Within DFT (PBEsol), In4P3Sb (I-42m, no. 121) (remark: doubtful: the gap is so narrow that the bands may be inverted) is found to have an electron effective mass of 0.02 electron masses.
Sb4Se3Te3 (Cm, no. 8) was studied in DFT (PBEsol), where its volume equals 28 Å³ per atom.
A (11-20)-oriented surface of Pb3C2Ge (P3m1, no. 156) (8.0 Å slab) was studied in DFT (PBE), where its mean distance to the nearest neighbour equals 2.320 Å, its distance between the film's outermost nuclei equals 6.623 Å and its shortest distance between two atoms equals 2.222 Å.
Within DFT (LDA), GeSb2Te4 (GST124) (R3m, no. 160) is found to have a computed smallest direct gap of 0.262 eV.
Within DFT (r2SCAN), intermetallic NbMoAl10 (R-3, no. 148) is found to have a density of states within about 0.4 eV of the Fermi level of 0.209 states/eV per atom.
The neutral point defect V_{In} (next to 2 As and 2 P) in In4PAs2Sb (Amm2, no. 38) (relative to the pure elements, supercell of 32 atoms) was studied in DFT (PBE), where its formation energy equals 3.2 eV.
Within DFT (LDA), a (111)-oriented surface of CaF2-type cobalt disilicide (18.4 Å slab) is found to have a density of states within about 0.2 eV of the Fermi level of 0.475 states/eV per atom.
The neutral point defect C_{i} in hafnium indium carbide MAX phase (P63/mmc, no. 194) (relative to the pure elements, supercell of 32 atoms) was studied in DFT (LDA), where its formation energy equals 2.6 eV.
Within rev-vdW-DF2, the neutral point defect V_{Bi} in GeBiSbSe4 (R3m, no. 160) (relative to the pure elements, supercell of 28 atoms) is found to have a formation energy of 2.0 eV.
Within PET-OMat-S (machine-learned potential), a (110)-oriented surface of niobium tungsten chromium nitride Nb2WCrN2 (P4mm, no. 99) (8.7 Å slab) is found to have a surface energy of 1.8 J/m².
the lead titanium tin oxide Pb2TiSnO6 (Fm-3m, no. 225) was studied in MACE-MPA-0 (machine-learned potential), where its formation energy equals -2.0 eV per atom.
Within PW91, a film, in (11-20) orientation, of gallium aluminum nitride GaAlN2 (~8 Å thick, outermost Al replaced by In) is found to have a computed smallest direct gap of 1.470 eV.
Cd3HgSTeSe2 (Cm, no. 8) was studied in DFT (PBEsol), where its bulk modulus equals 50 GPa.
the indium aluminum oxide InAlO3 (C2/m, no. 12) was studied in DFT (PBE), where its lattice constant a equals 13.02 Å, its lattice constant b equals 3.193 Å, its lattice constant c equals 5.969 Å, its density equals 5.179 g/cm³, its mean distance to the nearest neighbour equals 1.856 Å and its β of the conventional cell equals 101.2 °.
The point defect Cu_{Cd} (next to 1 S and 3 Se) in HgCd2S2Se (P3m1, no. 156) (on 1 of 8 sublattice sites) was studied in HSE06+D3(BJ) (remark: doubtful), where its net spin moment of the cell equals 0.000 μB and its largest spin moment on one atom equals 0.000 μB.
WMoGeSi3 (Amm2) was studied in SevenNet-0 (machine-learned potential), where its bulk modulus equals 196 GPa.
A neutral Ge-on-Si antisite (site 1 of 2) in SnSi2Ge3 (P3m1) (24-atom cell) was studied in DFT (LDA), where its density of states within about 0.4 eV of the Fermi level equals 0.077 states/eV per atom.
GeP (germanium phosphide) (C2/m, no. 12) was studied in PBE+D3(BJ), where its volume equals 20 Å³ per atom. Measurements on it find a volume of 20.75 Å³/atom (90 K, diffraction).
Within DFT (PBEsol), a (010)-oriented surface of chromium tantalum nitride CrTaN2 (Cm, no. 8) (6.2 Å slab) (remark: not the ground state) is found to have a density of states within about 0.2 eV of the Fermi level of 0.567 states/eV per atom, a spin polarisation near the Fermi level of -7.22 % and a largest spin moment on one atom of 1.697 μB.
A neutral N vacancy in wurtzite AlN (P63mc) (36-atom cell) was studied in DFT (LDA) (remark: doubtful: the moment doesn't fit the electron count, so bands are partly filled on this k-mesh), where its net spin moment of the cell equals 0.558 μB and its largest spin moment on one atom equals 0.131 μB.
A (100)-oriented surface of yttrium scandium indium nitride YSc2InN4 (I-4m2, no. 119) (6.9 Å slab) was studied in CHGNet 0.3.0+D3(BJ) (machine-learned potential), where its surface energy equals 0.9 J/m².
The neutral point defect In_{Ga} (site 1 of 2) in gallium aluminum indium oxide Ga2AlInO6 (R3, no. 146) (relative to the pure elements, supercell of 40 atoms) was studied in LAK (remark: doubtful: it includes the strain energy of another functional's geometry), where its formation energy equals 1.3 eV.
Ge2SbGaTe5 (P3m1, no. 156) was studied in rev-vdW-DF2, where its lattice constant a equals 4.200 Å and its lattice constant c equals 16.73 Å.
Within DFT (LDA), a film, in (11-20) orientation, of CdS (cadmium sulfide) (~8 Å thick, outermost S replaced by Se) is found to have a computed band gap of 1.6 eV.